Computed values

## F$_{3}$Ge [R$\bar{3}$, no. 148]
r2SCAN+rVV10 results
cell volume per atom: 12.9 A^3/atom

## CRu$_{3}$Sc [Pm$\bar{3}$m, no. 221]
r²SCAN results
width of the photon-energy range with indefinite permittivity: 0.00 eV
chroma: 7
CIE L*: 75
a* (+ red, − green): 0.00
CIELAB yellow-blue coordinate b*: -7
smallest eigenvalue of the plasma frequency tensor: 4.39 eV

## BrClNbO [C2, no. 5], gap: HSE06, wavelength: 589, thickness: 500
r2SCAN+rVV10 results
theoretical Kane energy at the minimum direct band gap: 0.00 eV

## Na$_{4}$Nb$_{3}$O$_{12}$Sb [R$\bar{3}$, no. 148]
a symmetry test for piezoelectricity results
largest ratio of the squared effective piezoelectric coefficient e$_{31}$,f to the absolute permittivity: 0.0 GPa
hydrostatic piezoelectric coefficient d$_{h}$: 0.0 pC/N
largest shear piezoelectric strain constant: 0.0 pC/N
k²_max (thickness-shear mode): 0.0 %

## hexagonal BiRb$_{3}$ [P6$_{3}$/mmc, no. 194]
r2SCAN+rVV10 results
cell volume per atom: 50.3 A^3/atom

## IrLu$_{2}$Rh [Fm$\bar{3}$m, no. 225]
PBEsol with the coupling to phonons results
electronic specific heat coefficient γ: 3.28 mJ/(mol K²)

## BePt$_{2}$Sr$_{2}$ [Immm, no. 71]
PBEsol results
electrical resistivity of a square nanowire 8 nm wide at 300 K: 19.1 uOhm cm

## RbBa2Nb3O10 [P4/mmm]
r²SCAN results
high-frequency dielectric constant: 4.31
lowest optical phonon frequency: 38 cm^-1
wavenumber of the highest vibrational mode at the Brillouin zone center with TO–LO splitting: 952 cm^-1

## HgSe$_{3}$Si [C222$_{1}$, no. 20]
G0W0 with spin-orbit coupling results
theoretical energy band gap: 2.29 eV

## AlInS$_{4}$Si [I222, no. 23]
r²SCAN results
cell volume per atom: 25.8 A^3/atom

## In$_{3}$LiMg$_{2}$ [Pmma, no. 51]
r2SCAN, from the optical spectrum results
free-carrier plasma frequency ω$_{p}$: 6.40 eV

## YAg4In [F-43m]
r²SCAN results
cell volume per atom: 20.0 A^3/atom

## Ca$_{3}$GeSe$_{4}$ [Pmn2$_{1}$, no. 31]
HSE06 results
theoretical minimum direct band gap: 1.47 eV

## CaAc2Te7 [Pmmn]
r2SCAN+rVV10, for the best-conducting or the mean polarisation results
energy ħω_pl of the lowest plasma resonance (highest-conductivity or mean polarisation): 2.41 eV

## AuSbTe [C2/c, no. 15]
HSE06 with spin-orbit coupling results
HSE06 spin-splitting energy ΔE at the CBM: 0.000 meV
HSE06+SOC band gap: 0.46 eV
HSE06 spin-splitting energy ΔE at the VBM: 0.000 meV
CBM Rashba splitting coefficient calculated with HSE06: 0.00 eV Å
HSE06 valence-band-edge Rashba constant: 0.00 eV Å
offset of the smallest direct gap above the band gap from the HSE06 hybrid functional with spin-orbit interaction: 0.37 eV

## O$_{8}$TlV$_{3}$ [Pc, no. 7]
r²SCAN results
mass per unit volume: 3.70 g cm⁻³
E$_{compound}$ − E$_{competing}$ phases: 25 meV atom⁻¹
cohesive energy per atom: 5.55 eV per atom

## AsGeK [P6$_{3}$mc, no. 186]
r2SCAN+rVV10 results
electron density-of-states effective mass: 0.12 m_e
electron effective mass in the lightest direction: 0.11 m_e
electron effective mass in the heaviest direction: 0.18 m_e
splitting between the lowest and next conduction bands at the conduction band minimum: 0.58 eV
hole density-of-states effective mass: 1.18 m_e
smallest principal effective mass of holes: 0.15 m_e

## BrK [Pm$\bar{3}$m, no. 221]
r²SCAN results
theoretical energy band gap: 4.77 eV
experimental value: BrK (Fm-3m): band gap 7.4 eV

## CaN$_{4}$Ti$_{3}$ [R$\bar{3}$m, no. 166]
PBEsol, quasi-harmonic to first order results
α$_{L}$ (directional mean, 300 K, PBEsol): 8.7 10⁻⁶/K
mean linear CTE (300–1000 K, PBEsol): 10.4 10⁻⁶/K
mode-averaged Grüneisen parameter at 300 K calculated with the PBEsol functional: 1.98

## Sr2(S2O7)(SO4) [P1]
HSE06 results
theoretical energy band gap: 7.62 eV

## AgO [Cccm, no. 66]
r²SCAN results
net magnetization: 0.00 Bohr magnetons per atom

## MgIr2Al [P4/mmm]
r²SCAN results
r2SCAN plasma frequency: 7.23 eV
300 K resistivity of 8-nm-wide square nanowires calculated with the r²SCAN functional: 9.1 uOhm cm
phonon-limited electrical resistivity at 77 K from the Ziman formula: 0.34 uOhm cm
temperature coefficient of the phonon-limited resistivity at 300 K in r2SCAN: 0.372 % per K
Drude mean free time of electrons at 300 K from the r2SCAN functional: 43.6 fs
maximum-to-minimum directional resistivity ratio from the r²SCAN functional: 1.09

## paraelectric LiNbO$_{3}$
HSE06 results
high-frequency dielectric constant: 5.18
frequency of the softest optical mode at the Brillouin-zone center: -224 cm^-1
wavenumber of the highest vibrational mode at the Brillouin zone center with TO–LO splitting: 907 cm^-1
experimental value: LiNbO3 (R3c): electronic permittivity 4.5 (single crystal, at 1060 nm, square of refractive index at 1.06 um)

## Sr4Bi3Te [Pm-3m]
r²SCAN results
cell volume per atom: 39.5 A^3/atom

## rock-salt YAs [Fm-3m]
PBEsol results
thermal pressure coefficient at 300 K (PBEsol): 2.38 MPa/K

## L21 Au$_{2}$InLu
r²SCAN results
cell volume per atom: 20.2 A^3/atom
experimental value: volume 19.84 Å³/atom (diffraction)

## Ba3PdGa5 [P-62m], wavelength: 633, thickness: 10
PBEsol, for the best-conducting or the mean polarisation results
energy ħω_pl of the lowest plasma resonance (highest-conductivity or mean polarisation): 9.72 eV

## hieratite (F$_{6}$K$_{2}$Si)
r²SCAN results
theoretical energy band gap: 8.61 eV
experimental value: optical gap 9.6 eV (powder, 7.3 K, exciton peak in synchrotron VUV luminescence excitation spectrum)

## Ge$_{5}$Mg$_{4}$Pt$_{5}$Zn [I$\bar{4}$, no. 82]
r²SCAN results
formation energy per atom: -0.57 eV per atom

## BF$_{4}$In [Cmcm, no. 63]
r2SCAN+rVV10 results
formation energy per atom: -2.73 eV per atom

## BP [R3m, no. 160]
r²SCAN results
hole effective mass in the heaviest direction: 0.62 m_e
VB1–VB2 splitting at the VBM: 0.00 eV
complexity factor N$_{v}$*K* for electrons: 10.8

## CaP$_{4}$Si$_{2}$Sr [I$\bar{4}$, no. 82]
r²SCAN results
net magnetization: 0.00 Bohr magnetons per atom